Simulation summary

Al2BiSbO8 [Cmmm] / PET-OMAD-S (machine-learned potential) (remark: without LO-TO splitting) / highest zone-center phonon 738 cm-1
monoclinic ThLi2Rb2O4 [No. 12], +2.25% isotropic strain within the (010) plane / r²SCAN+D3(BJ)-ATM (remark: without LO-TO splitting) / highest zone-center phonon 561 cm-1
GaAlAsBi [P3m1] / r²SCAN (remark: without LO-TO splitting) / highest zone-center phonon 310 cm-1
tetragonal Al3IrPtRh [No. 99] / PET-OMAD-S (machine-learned potential) (remark: without LO-TO splitting) / highest zone-center phonon 377 cm-1
tetragonal Zr2As [No. 139], ε_[001] = -2%, uniaxial / r²SCAN (remark: without LO-TO splitting) / highest zone-center phonon 274 cm-1
MgZn5CdTe7 [Cm] / HSE06 (remark: without LO-TO splitting) / highest zone-center phonon 261 cm-1
tetragonal Rh2BaGeAs [No. 107], +3% isotropic strain within the (001) plane / PBEsol (remark: without LO-TO splitting) / highest zone-center phonon 241 cm-1
delafossite CuInO2 [R-3m], +1.2% shear strain between [0001] and [1-100] / WC (remark: without LO-TO splitting) / highest zone-center phonon 652 cm-1 [lab value: unstrained CuInO2 (3-layer polytype, R-3m): highest zone-centre phonon 678 cm⁻¹ (powder, Raman)]
monoclinic La4N2Se3 [No. 15] / PET-OMAD-S (machine-learned potential) (remark: without LO-TO splitting) / highest zone-center phonon 460 cm-1
tetragonal Mg2TeF2 [No. 139] / PET-MAD-S 1.6 (machine-learned potential) (remark: without LO-TO splitting) / highest zone-center phonon 357 cm-1
LiZnBO3 [P-1] / MACE-MPA-0+D3(BJ) (machine-learned potential) (remark: without LO-TO splitting) / highest zone-center phonon 1236 cm-1
Sn4SiGe3 [R3m] / PET-OMat-S (machine-learned potential) (remark: without LO-TO splitting) / highest zone-center phonon 312 cm-1
Z-phase CrTaN, -0.75% isotropic strain within the (001) plane / r²SCAN (remark: without LO-TO splitting) / highest zone-center phonon 611 cm-1
trigonal InHgMoF6 [No. 149] / HSE06 (remark: without LO-TO splitting) / highest zone-center phonon 667 cm-1
tetragonal InYOSe2 [No. 129] / LDA (remark: without LO-TO splitting) / highest zone-center phonon 502 cm-1
orthorhombic CaS3 [No. 41] / PET-OMat-S+D3(BJ) (machine-learned potential) (remark: without LO-TO splitting) / highest zone-center phonon 473 cm-1
monoclinic TiZrHfS6 [No. 8], ε_[010] = +2.4%, uniaxial / PET-OMAD-S+D3(BJ) (machine-learned potential) (remark: without LO-TO splitting) / highest zone-center phonon 351 cm-1
rhombohedral AlN [No. 160], ε_[0001] = +1.6%, uniaxial / r²SCAN (remark: without LO-TO splitting) / highest zone-center phonon 858 cm-1 [lab value: AlN (F-43m): highest zone-centre phonon 646 cm⁻¹ (film, infrared spectroscopic ellipsometry)]
MgZn3Se2Te2 [P3m1], -2.4% biaxial strain in the (0001) plane / r²SCAN (remark: without LO-TO splitting) / highest zone-center phonon 318 cm-1
hexagonal SnAuLa [No. 186], +1% isotropic strain within the (0001) plane / PET-OMat-S (machine-learned potential) (remark: without LO-TO splitting) / highest zone-center phonon 141 cm-1
triclinic V2Zn3O8 [No. 2], at a pressure of 5 GPa / MACE-MPA-0 (machine-learned potential) (remark: without LO-TO splitting) / highest zone-center phonon 872 cm-1
tetragonal In2PdZr [No. 123] / PBEsol (remark: without LO-TO splitting) / highest zone-center phonon 182 cm-1
Ti2GaN [R3m] / SevenNet-l3i5 (machine-learned potential) (remark: without LO-TO splitting) / highest zone-center phonon 488 cm-1
tetragonal Ru2HfSb2 [No. 139] / PBEsol (remark: without LO-TO splitting) / highest zone-center phonon 281 cm-1